Simulation summary

In2CO (P3m1) was studied in GGA-PBE, where its V/N equals 17 Å³/atom.
ordered NiGe$_{0.125}$Si$_{0.875}$ (Cm, monoclinic) was studied in GGA-PBEsol, where its V/N equals 12 Å³/atom.
GdInO3 (C2/m) was studied in GGA-PBE, where its V/N equals 15 Å³/atom. In the lab, GdInO3 (P63cm) shows a volume of 14.27 Å³/atom (273 K, diffraction).
bismuth(III) phosphate (Cmcm, orthorhombic) (+0.75% biaxial strain in the (010) plane) was studied in PET-OMat-S (machine-learned potential), where its V/N equals 14 Å³/atom. Experiment gives unstrained BiPO4 (P21/m) a volume of 13.44 Å³/atom (diffraction).
Within BLYP, Ni$_2$NH (P$\bar{4}$m2, tetragonal) (at 8 GPa) is found to have a V/N of 8 Å³/atom.
GeSi$_3$C$_3$Sn (Pm, monoclinic) (+0.75% uniaxial strain along [001]) was studied in LDA, where its V/N equals 14 Å³/atom.
Y$_2$PtZn (P4/mmm, tetragonal) (+0.5% biaxial strain in the (001) plane) was studied in BLYP, where its V/N equals 23 Å³/atom.
Ta$_3$MoSe$_6$ (R3, rhombohedral) was studied in PET-OMAD-S (machine-learned potential), where its V/N equals 19 Å³/atom.
Hf$_3$S$_4$Se$_2$ (P$\bar{3}$m1, trigonal) (-1% biaxial strain in the (0001) plane) was studied in PBE+D3(BJ), where its V/N equals 22 Å³/atom.
CuInBr4 (C2/m) (at 1 GPa) was studied in PBE+D3(BJ), where its V/N equals 26 Å³/atom.
B$_8$N$_6$PAs (Pmm2, orthorhombic) (at 3 GPa) was studied in PET-MAD-S 1.6+D3(BJ) (machine-learned potential), where its V/N equals 10 Å³/atom.
MnMoCS (P$\bar{6}$m2, hexagonal) was studied in GGA-PBE, where its V/N equals 12 Å³/atom.